First-principles data

- (NO2)BF4 [Cm]: optB86b-vdW mean atomic volume 12.2 Å^3/atom [measured: (NO2)BF4 (P21/c): volume = 12.36 Å³/atom (100 K, diffraction)]
- LiLa3I4 [No. 156]: r²SCAN+rVV10 mean atomic volume 31.2 Å^3/atom
- AgAsSe2 [No. 9]: r²SCAN+rVV10 mean atomic volume 22.9 Å^3/atom [measured: AgAsSe2 (R-3m): volume = 22.54 Å³/atom (diffraction)]
- Sc3Be2Si2As [No. 187]: r²SCAN+rVV10 mean atomic volume 16.4 Å^3/atom
- YBe3Al2 [No. 65]: r²SCAN mean atomic volume 14.2 Å^3/atom
- Al2SiO5 [Imm2]: r²SCAN mean atomic volume 14.3 Å^3/atom [measured: Al2SiO5 (P-1): volume = 9.17 Å³/atom (298 K, diffraction)]
- potassium tin trichloride (KSnCl3) [No. 161]: r²SCAN mean atomic volume 33.5 Å^3/atom
- HoVO3 [Pnma]: r²SCAN mean atomic volume 11.1 Å^3/atom [measured: volume = 11.35 Å³/atom (diffraction)]